Computed values

chromium nitride (I4/mmm, tetragonal); HSE; DOS near EF (about ±0.4 eV) 0.001 states/eV per atom; maximum local spin moment 2.540 μB [measured: CrN (orthorhombic antiferromagnetic, Pnma): ordered moment = 2.36 μB (for Cr, neutron diffraction)]
Ag3 Au5 In6 Sn2 (Pmm2, orthorhombic), neutral Sn-site vacancy (V_Sn) (next to 1 Ag and 6 Au), supercell of 32 atoms; LDA (remark: doubtful); DOS near EF (about ±0.4 eV) 0.358 states/eV per atom